Benchmark for LSO (Lu2SiO5)

Band gap. Calculations give 7.71 eV with DD-r2SCANH with spin-orbit coupling, 5.02 eV with r²SCAN, 4.99 eV with r2SCAN+rVV10 and 6.25 eV with HSE. Measurements give 6.6 eV (optical gap, 8 K).

Bulk modulus. Calculations give 102 GPa with r2SCAN+rVV10 and 110 GPa with r²SCAN. Experiment gives 113 GPa (polycrystal, 295 K, impulse excitation) and 135 GPa.